Calculated properties

strained cells' stresses (r²SCAN) run on ilmenite-type CuVO3 (R-3) finished: longitudinal modulus C_L as entered in AMSET = 219 GPa
r²SCAN run on TeO2 (P-421m) finished: position of the strongest Raman peak above 50 cm⁻¹ = 674 cm-1, Raman scattering efficiency of the strongest peak above 50 cm⁻¹ = 810.1 10⁻⁹ per cm and steradian, total Raman scattering efficiency above 50 cm⁻¹ (excluding LO modes) = 1456.4 10⁻⁹ per cm and steradian, integrated intensity of the strongest Raman mode normalized to the total spectral area = 56 %, maximum phonon frequency ω_max at the Gamma point (no NAC) = 790 cm-1; vs lab value: TeO2 (alpha-TeO2 tetragonal, P41212): highest zone-centre phonon = 784 cm⁻¹ (single crystal, polarized Raman)
a photodiode's simulation (drift-diffusion, with HSE06's gap and carriers and r²SCAN's spectrum) run on Al32O47 (aluminum oxide) (C2), wavelength: 193, thickness: 2000, diameter: 50, bias: 3, gap: HSE06, bands: hse06 finished: bandwidth (BW) as a photodiode = 6.42 GHz, quantum efficiency η at λ = 193 nm = 100 %, efficiency-bandwidth product = 6.42 GHz, saturation current density J_sat = 608.4 A/cm²
r²SCAN run on ScHf5N5 (scandium hafnium nitride) (C2/m) finished: Fermi-surface variation of the superconducting energy gap Δ calculated with r2SCAN = 44 %, r2SCAN superconducting coherence length in the clean limit = 213 nm, intrinsic London penetration depth calculated with r²SCAN = 59 nm, λ⟨ω²⟩ (r2SCAN) = 670 meV², Allen-Dynes logarithmic average frequency ω_ln calculated with the r2SCAN functional = 22.2 meV
r²SCAN run on PaBO4 (I41/amd), temperature: 300 finished: κ_L along c at 300 K (r2SCAN-BTE) = 15.03 W/mK
r²SCAN+rVV10 run on ThS2 (thorium sulfide) (P4/nmm), (201) face finished: VBM depth below vacuum = 6.11 eV
HSE06 run on Cu2GaAlTe4 (copper gallium aluminum telluride) (I-4) finished: computed direct band gap = 1.70 eV; vs lab value: Cu2GaAlTe4 (alloy, I-42d): band gap = 1.42 eV (nanostructure)
r²SCAN+U run on KMnVO4 (R-3) finished: volume per atom = 15.9 Å³/atom; vs lab value: KMnVO4 (P21/c): volume = 14.10 Å³/atom (293 K, diffraction)